compound & symmetry & theory & result & experiment \\
\hline
Pd₉Co₃Ti₃Sc & No. 164 & r2SCAN & B0 179 GPa & - \\
NaSi2N3 & Cmc21 & HSE06 & calculated bandgap 5.77 eV & - \\
(310) PrH₃ surface & No. 44 & r2SCAN & surface energy γ 0.72 J/m^2 & - \\
Ga2S3 & Cmc21 & r2SCAN+rVV10 & volume 21.6 A^3/atom & Ga2S3 (Cc): volume 21.34 Å³/atom (294 K, diffraction) \\
Zn3(PO4)2 & P-1 & HSE06 & calculated smallest direct gap 5.45 eV & - \\
Sc₂LaN₃ & No. 44 & r2SCAN & calculated bandgap 0.06 eV & - \\
Cu2FeRh3O7 & R3m & r2SCAN+U & volume 11.5 A^3/atom & - \\
(111) double perovskite InCs₂SbCl₆ surface & - & r2SCAN & ionization potential 4.68 eV & - \\
BeAl2GeN4 & Pc & G0W0 with spin-orbit coupling & calculated bandgap 6.01 eV & - \\
In₂HgGeAs₄ & No. 82 & r2SCAN & volumetric mass density 6.18 g/cm^3; E_compound − E_competing phases 46 meV atom⁻¹; cohesive energy 2.75 eV per atom; D(EF) 0.00 per eV per atom & - \\
GeSe₂S & No. 33 & r2SCAN & volume 27.4 A^3/atom & - \\
Ti13Ga3B20 & Pmmm & r2SCAN & magnetic moment 0.00 μB/atom & - \\
LaLuGa2O6 & C2/c & r2SCAN & magnetic moment 0.00 μB/atom & - \\
RhFeZr₂ & No. 225 & r2SCAN & B0 149 GPa & - \\
zinc-blende BeSe & - & r2SCAN & B0 80 GPa & bulk modulus 92.2 GPa \\
monoclinic Ga₂O₃ & - & r2SCAN & volume 10.5 A^3/atom & volume 10.44 Å³/atom (273 K, diffraction) \\